Computed values

formula	symmetry	system	observed	method	remark	result
silicon carbide	Imm2, no. 44	at the lattice parameters of GeC	-	rev-vdW-DF2	doubtful	density of states N(E) averaged over approximately E$_F$ ± 0.2 eV 0.186 states/eV per atom
Ga$_3$NPAs	P3m1, no. 156	biaxially strained by +3.6% in the (11-20) plane	-	PET-OMAD-S (machine-learned potential)	-	elastic strain energy 21.43 meV per atom; mean in-plane stress σ$_∥$ (positive = tensile) 4.827 GPa
CaCuO$_2$	P4/mmm, no. 123	biaxially strained by +2.4% in the (001) plane	-	DFT (LDA)	-	lattice strain perpendicular to the (001) planes -0.873 %
HgBi$_2$	P6/mmm, no. 191	-	-	DFT (LDA)	-	mean atomic volume 28 A^3/atom
potassium nitrite	Imm2, no. 44	-	-	PBE0	-	calculated energy gap 5.2 eV
L12-ordered Fe$_3$Pt	-	-	ordered moment = 2.7 μB (for Fe)	DFT (PBE)	-	density of states N(E) averaged over approximately E$_F$ ± 0.2 eV 1.107 states/eV per atom; Fermi velocity averaged over the Fermi surface 2.898 10⁵ m/s; spin polarization near the Fermi level -63.44 %; largest atomic spin magnetic moment 2.729 Bohr magnetons
Al$_3$SbAs$_2$	Imm2, no. 44	-	-	DFT (LDA)	doubtful	harmonic mean of the directional hole effective masses 0.206 m₀
TaGeSi	P4/mmm, no. 123	at the lattice parameters of WGeSi	-	DFT (PBEsol)	-	average nearest-neighbour interatomic distance 2.635 angstrom; average Ta-site bond length (10 nearest neighbors) 2.664 angstrom
BaZrFe$_4$P$_4$	C2/m, no. 12	biaxially strained by -1.6% in the (100) plane	-	DFT (PBE)	-	density of states N(E) averaged over approximately E$_F$ ± 0.2 eV 0.652 states/eV per atom; elastic strain energy 2.365 meV per atom; mean in-plane stress σ$_∥$ (positive = tensile) -1.093 GPa
SnMgO$_2$	P4/nmm, no. 129	-	-	rev-vdW-DF2	-	electron effective mass m* 0.38 m₀
delafossite PdCoO$_2$	-	biaxially strained by -1% in the (0001) plane	-	DFT (LDA)	doubtful	density of states N(E) averaged over approximately E$_F$ ± 0.2 eV 0.177 states/eV per atom; Fermi velocity averaged over the Fermi surface 4.734 10⁵ m/s
MoSeTe	P-6m2, no. 187	biaxially strained by -4.5% in the (0001) plane	-	DFT (LDA)	-	mean atomic volume 20 A^3/atom
LiNbO3-type magnesium titanate	R3c, no. 161	-	MgTiO3 (R-3): bulk modulus = 161 GPa (single crystal, high-pressure single-crystal X-ray diffraction)	SevenNet-0+D3(BJ) (machine-learned potential)	-	compression modulus 163 GPa
LaLuO3	R-3c	at 8 GPa	-	DFT (PBEsol)	-	ΔV/V -5.026 %
CaPbRu$_2$O$_6$	I-42m, no. 121	-	-	DFT (PBE)	-	magnetic moment per atom 0.3 μB/atom
Si$_5$Ge$_3$Sn$_2$	R3m, no. 160	biaxially strained by +1.5% in the (0001) plane	-	DFT (PBE)	-	mean atomic volume 25 A^3/atom
InGaN2	P3m1	-	-	DFT (PBE)	-	mean atomic volume 14 A^3/atom
Mg$_5$S$_3$Se$_2$	R3m, no. 160	-	-	PET-MAD-S 1.6 (machine-learned potential)	without LO-TO splitting	highest optical phonon frequency at Γ 396 cm⁻¹
NiReS$_4$	P2/m, no. 10	-	-	DFT (PBEsol)	-	calculated energy gap 0.0 eV
ZrSiO4	P2	-	ZrSiO4 (α, I41/amd): formation enthalpy = -2031.2 kJ/mol (298 K)	MACE-MPA-0+D3(BJ) (machine-learned potential)	-	E$_{form}$ -3.1 eV/atom
FeSi-type ruthenium monosilicide	P2$_1$3, no. 198	-	a = 4.703 Å (FeSi type), density = 8.3 g/cm³ (cubic, T^4)	DFT (PBE)	-	lattice parameter along the a axis 4.739 angstrom; ρ$_{calc}$ 8.058 g cm⁻³; average nearest-neighbour interatomic distance 2.400 angstrom; shortest Ru nearest-neighbour distance 2.400 angstrom; longest Ru bond length in the first coordination shell 2.903 angstrom
WMoO$_6$	-	2D sheet	-	DFT (PBEsol)	doubtful: it includes the strain energy of another functional's geometry	E$_{form}$ -2.0 eV/atom
SnGe$_2$O$_6$	C222, no. 21	under an applied pressure of 5 GPa	-	DFT (PBE)	-	calculated smallest direct gap 2.650 eV
B1 indium nitride	-	-	InN (P63mc): Debye temperature = 660 K (298 K)	DFT (PBE)	-	longitudinal wave velocity of the polycrystalline aggregate 5.862 km/s; polycrystalline shear wave velocity 3.428 km/s; Θ$_D$ (elastic) 477.4 K
Pt$_2$CuAl	P4/mmm, no. 123	biaxially strained by +1% in the (100) plane	-	DFT (PBE)	-	density of states N(E) averaged over approximately E$_F$ ± 0.2 eV 0.207 states/eV per atom; Fermi velocity averaged over the Fermi surface 5.703 10⁵ m/s; elastic strain energy 2.350 meV per atom; mean in-plane stress σ$_∥$ (positive = tensile) 2.655 GPa
ZrWN	Cm, no. 8	-	-	DFT (PBEsol)	-	mean atomic volume 13 A^3/atom
Ru$_4$GeSi$_3$	R3, no. 146	-	-	DFT (PBEsol)	-	calculated energy gap 0.2 eV
Ge2PBr	-	sheet	-	DFT (LDA)	-	harmonic mean of the directional hole effective masses 0.359 m₀
YAlO3	R-3	-	-	HSE06@PBE	-	calculated smallest direct gap 6.772 eV
LaTiO$_2$S	P4/mmm, no. 123	-	-	DFT (PBE)	-	density of states N(E) averaged over approximately E$_F$ ± 0.2 eV 0.394 states/eV per atom
YSc2GaN4	R3m	-	-	PET-OMAD-S (machine-learned potential)	-	elastic constant C$_{44}$ 79.94 GPa; ν$_H$ 0.295; longitudinal wave velocity of the polycrystalline aggregate 7.504 km/s; polycrystalline shear wave velocity 4.048 km/s; Θ$_D$ (elastic) 596.7 K
In$_2$SeS	P-6m2, no. 187	biaxially strained by -1.5% in the (0001) plane	-	PBEsol+D3(BJ)	doubtful: it includes the strain energy of another functional's geometry	elastic strain energy -5.404 meV per atom